InGaAl3P5 (space group Imm2), +1.2% biaxial strain in the (010) plane / DFT (PBEsol) / CBM effective mass 0.36 m_e
α-LiGaO2 (space group R-3m, #166), -1.5% uniaxial strain along [0001] / PW91 / energy difference ΔE with respect to the unstrained lattice 1.317 meV atom⁻¹ / applied uniaxial stress (σ > 0 for tension) -3.018 GPa
tetragonal YFeBC (space group P4mm, #99) / MACE-MPA-0 (machine-learned potential) / elastic constant C44 0.58 GPa
tetragonal ordered CoGe0.5Si0.5 (space group P4/mmm, #123) / DFT (PBE) / ρ 7.715 g/cm³ / mean nearest-neighbour distance 2.440 Å / lattice constant a 2.774 Å / c lattice constant 6.114 Å / mean distance d_avg of the 13 nearest atoms from the Co site 2.596 Å
rhombohedral Nb3V3Fe2 (space group R3m, #160) / DFT (PBE) / average DOS within approximately ±0.2 eV of the Fermi level 0.805 states/eV per atom
T′-Pr2CuO4 / PET-OMat-S (machine-learned potential) / volume per atom 14.2 Å³/atom; vs measured: volume 13.69 Å³/atom (diffraction)
tetragonal ordered GeS0.5Se0.5 (space group P4/mmm, #123) / DFT (PBE) / elastic constant C44 31.94 GPa / VRH Poisson's ratio 0.198 / longitudinal wave velocity of the polycrystalline aggregate 4.964 km s⁻¹ / polycrystalline shear wave velocity 3.047 km s⁻¹ / Debye temperature from elastic constants 360.4 K
orthorhombic GeZrO4 (space group Cmmm, #65) / DFT (LDA) / static k value 21.6